Simulation summary

At the r2SCANh level, tetragonal calcium tungsten oxide (No. 88) shows a V/N of 12.9 Å³ per atom. In the lab, it shows a volume of 13.03 Å³/atom (diffraction).
According to HSEsol, monoclinic BiAl(BO3)2 (No. 5) has a V/N of 13.7 Å³ per atom.
According to r²SCAN, cubic Y3MgN (No. 221) has a V/N of 23.2 Å³ per atom.
According to r²SCAN, CrMnP2 (Pmc21) has a V/N of 14.0 Å³ per atom.